DFT results

## trigonal Cd3Zn3S5Se [No. 156], under uniaxial strain of +3% in the [11-20] direction, other dimensions fixed
LDA results
average electron effective mass: 0.11 m_e

## tetragonal PbSi2N4 [No. 122]
PBE results
crystallographic density Dx: 6.285 g/cc
mean nearest-neighbour distance: 1.814 Å
lattice parameter a: 6.918 Å
lattice parameter c: 7.054 Å
avg. NN distance at the Pb site (4 neighbors): 2.160 Å

## trigonal GeSn5 [No. 156], -3% uniaxial deformation along [0001]
PET-OMAD-S (machine-learned potential) results
strain energy per atom: 5.612 meV atom⁻¹
uniaxial stress σ (positive in tension): -1.767 GPa

## cubic Laves phase Au2Pb, under biaxial strain of +1% in the (001) plane
PBEsol results
remark: without LO-TO splitting
highest optical phonon frequency at Γ: 181 cm⁻¹

## PbSb2O6 [P-31m], at 6 GPa
PBE results
lattice parameter a: 5.335 Å
lattice parameter c: 5.229 Å
crystallographic density Dx: 7.043 g/cc
mean nearest-neighbour distance: 2.066 Å
shortest O nearest-neighbour distance: 2.009 Å
maximum distance from O to its first-shell neighbors: 2.009 Å
measured: PbSb2O6 (P-31m) at ambient pressure: a = 5.295, c = 5.372 Å (diffraction)

## monoclinic Ru2PtNi [No. 10]
rev-vdW-DF2 results
calculated VBM–CBM gap: 0.00 eV

## rhombohedral ordered CdS0.2Se0.8 [No. 160], under biaxial strain of +2% in the (001) plane
Stillinger-Weber (force field) results
V/N: 27.9 Å³/atom

## B2PN [P-4m2]
r2SCAN results
average electron effective mass: 0.31 m_e

## B1 SrO
LDA results
average electron effective mass: 0.50 m_e
measured: electron mass 0.77 m_e (polaron, Hall mobility)

## cubic NbCo2 [No. 227]
LDA results
crystallographic density Dx: 9.793 g/cc
mean nearest-neighbour distance: 2.463 Å
lattice parameter a: 6.588 Å
avg. NN distance at the Nb site (16 neighbors): 2.762 Å
measured: a = 6.755 Å (MgCu2 type)

## orthorhombic TiZrGe [No. 63]
RPBE results
total DOS at the Fermi energy: 1.322 states/eV per atom

## tetragonal Sr2TiRuO6 [No. 123]
PBE results
lattice parameter a: 3.931 Å
lattice parameter c: 7.948 Å
crystallographic density Dx: 5.680 g/cc
mean nearest-neighbour distance: 2.123 Å
shortest Sr nearest-neighbour distance: 2.768 Å
maximum distance from Sr to its first-shell neighbors: 2.823 Å

## Ta2NbCrN4 [P3m1], -2.25% biaxial strain in the (11-20) plane, other dimensions held
PBE results
mean nearest-neighbour distance: 1.923 Å
shortest Cr nearest-neighbour distance: 1.834 Å
maximum distance from Cr to its first-shell neighbors: 1.902 Å

## trigonal InGa3Se2S2 [No. 156], under biaxial strain of +1% in the (0001) plane
HSE06@PBE results
calculated VBM–CBM gap: 1.45 eV

## trigonal SnSi5C6 [No. 156], at a pressure of 3 GPa
PET-OMat-S (machine-learned potential) results
remark: without LO-TO splitting
highest optical phonon frequency at Γ: 921 cm⁻¹

## orthorhombic ordered In0.75Ga0.25N [No. 38]
PBEsol results
crystallographic density Dx: 6.768 g/cc
mean nearest-neighbour distance: 2.050 Å
lattice parameter a: 3.433 Å
unit-cell edge length b: 6.887 Å
lattice parameter c: 9.758 Å
avg. NN distance at the N site (4 neighbors): 2.110 Å

## tetragonal VMoN2 [No. 123], lattice fixed to that of HfMoN2
HSE06 results
remark: doubtful
calculated VBM–CBM gap: 0.00 eV

## tetragonal ordered HgS0.5Te0.5 [No. 123]
PBE results
crystallographic density Dx: 9.084 g/cc
mean nearest-neighbour distance: 2.944 Å
lattice parameter a: 4.164 Å
lattice parameter c: 5.914 Å
avg. NN distance at the Hg site (6 neighbors): 2.948 Å

## D022-TiGa3, under biaxial strain of -0.8% in the (100) plane
LDA results
density of states within about 0.2 eV of the Fermi energy: 0.362 states/eV per atom
mean carrier speed at the Fermi energy: 5.429 10⁵ m/s

## AgAlO2 [P63/mmc], +3% biaxial strain in the (0001) plane
PBEsol results
lattice strain Δd/d0 of the (0001) planes: -0.892 %

## trigonal VSnS2Se2 [No. 156], ε_biax = +1.6% in the (0001) plane, all other strains zero
LDA results
density of states within about 0.2 eV of the Fermi energy: 0.465 states/eV per atom
degree of spin polarisation around EF: 77.71 %
maximum atom-resolved spin moment: 1.126 μB
strain energy per atom: 5.335 meV atom⁻¹
average in-plane normal stress (+ tensile, − compressive): 2.356 GPa

## orthorhombic CuAlNBr [No. 24], under biaxial strain of +0.8% in the (001) plane
PBEsol results
V/N: 16.3 Å³/atom

## monoclinic Cd4SSe2Te [No. 6]
PBEsol results
remark: without LO-TO splitting
highest optical phonon frequency at Γ: 264 cm⁻¹

## trigonal PbSiN2 [No. 156], under biaxial strain of +0.5% in the (0001) plane
LDA results
remark: doubtful
average electron effective mass: 0.59 m_e